| compound | space group | theory | second-order elastic constant C<sub>33</sub> [GPa] | second-order elastic constant C<sub>44</sub> [GPa] | Poisson's ratio (Hill) | Vickers hardness (empirical model) [GPa] | isotropic aggregate V<sub>P</sub> [km s⁻¹] | transverse acoustic velocity v<sub>T</sub> in polycrystalline form [km s⁻¹] | experiment |
|---|---|---|---|---|---|---|---|---|---|
| wurtzite GaN | P63mc | DFT-PBE | 354.4 | 89.07 | 0.251 | 15.70 | 7.278 | 4.195 | C33 398 GPa (wurtzite, single crystal, bulk), C44 105 GPa (wurtzite, single crystal, bulk), Poisson's ratio 0.23 (wurtzite), microindentation hardness 12 GPa (300 K), longitudinal speed of sound 8 km/s (wurtzite), transverse speed of sound 4.44 km/s (from the single-crystal elastic constants) |